First-principles data

NbVW2Ge4Si4 (Pmma), 2 + 2 superlattice; PET-OMat-S (machine-learned potential); atomic volume: 14.7 A^3/atom
MoSe₂, sheet, two layers, turned 180°, Se over a hollow; HSE06@PBE; CBM depth below vacuum: 3.55 eV
TiYC₄ (Pmmm); MS2; electronic density of states near the Fermi level (within about 0.4 eV): 0.252 states/eV per atom
TiRuRhCo (Pmmm); rSCAN; computed band-gap energy: 0.00 eV
Ni₂Co₂SiGe₃ (P1), 2 + 2 superlattice; MACE-MPA-0 (machine-learned potential); E_f: -0.34 eV per atom
TaSSe, sheet; rev-vdW-DF2; electronic density of states near the Fermi level (within about 0.2 eV): 0.800 states/eV per atom
Pd (Fm-3m); DFT-PBE; atomic volume: 15.3 A^3/atom [experiment: volume = 14.75 Å³/atom (diffraction)]
TaTiNb2Re4 (P2/m), 1 + 1 superlattice; DFT (r2SCAN); atomic volume: 15.9 A^3/atom